Simulation summary

hexagonal titanium tungsten nitride (TiWN₂) in P6̄m2 by DFT (PBE) → formation enthalpy -1.00 eV/atom
Zr3Cl4F2, sheet, +0.75% uniaxial strain in its plane, at right angles to a shortest lattice vector by HSE06@PBE → CBM depth below vacuum 2.45 eV
rhombohedral indium aluminum oxide (InAlO₃) in R3 by SevenNet-0 (machine-learned potential) → cell volume per atom 11.2 Å^3/atom
trigonal Fe₂PBr in P3m1 by rev-vdW-DF2 (remark: not the ground state) → magnetic moment 0.01 Bohr magnetons per atom
trigonal Zn₈S₄Te₃Se in P3m1 by HSE06@PBE → calculated VBM–CBM gap 1.28 eV
14H-SiC in P3m1, +0.5% biaxial strain in the (10-10) plane by Vashishta (force field) → cell volume per atom 10.4 Å^3/atom [expt.: unstrained SiC (P3m1): volume 10.35 Å³/atom (diffraction)]
tetragonal Fe-Co-Pt compound FeCo₆Pt in P4/mmm, (110)-plane biaxial strain: +1.5% by DFT (PBEsol) → εzz (z normal to the (110) plane) -1.023 %
trigonal ordered PtS₀.₅Se₁.₅ in P3̄m1, ordering with P3̄m1 symmetry, 12% of pairs unlike by MACE-MPA-0 (machine-learned potential) (remark: doubtful: it includes the strain energy of another functional's geometry) → formation enthalpy -0.31 eV/atom
hexagonal barium copper sulfide (Ba₂CuS₃) in P6̄ by DFT (PBE) → lattice constant a 7.252 Å, c lattice constant 4.685 Å, D_calc 3.380 g/cm³, mean nearest-neighbor separation 2.505 Å
CuInSe2 in P-4m2, at 2 GPa by DFT (LDA) → cell volume per atom 23.0 Å^3/atom [expt.: CuInSe2 (I-42d) at ambient pressure: volume 24.30 Å³/atom (293 K, diffraction)]
cubic perovskite barium stannate by LAK → cell volume per atom 14.5 Å^3/atom [expt.: volume 13.87 Å³/atom (diffraction)]
monoclinic magnesium cadmium zinc oxide (MgCdZn₂O₄) in Pm by mBJ → calculated VBM–CBM gap 2.38 eV
GeSb₂Se₂Te₂, 2D form, in-plane strain: +3.6%, biaxial by HSEsol → calculated min. direct gap 0.666 eV
AgNbO3 in Cmcm, -0.5% uniaxial strain along [001] by DFT (PBEsol) → cell volume per atom 11.9 Å^3/atom [expt.: unstrained AgNbO3 (Pbcm): volume 12.15 Å³/atom (292 K, diffraction)]
monoclinic hafnium niobium titanium oxide (HfNb₂TiO₈) in Pm by DFT (r2SCAN) → lattice constant a 4.799 Å, unit-cell parameter b 3.038 Å, c lattice constant 9.587 Å, D_calc 6.417 g/cm³, mean nearest-neighbor separation 1.994 Å, angle β between the conventional lattice vectors a and c 90.04 deg
trigonal HfGeSi₂O₈ in P3 by DFT (PBE) (remark: doubtful) → harmonic average of the effective mass of holes over crystal directions 2.410 m₀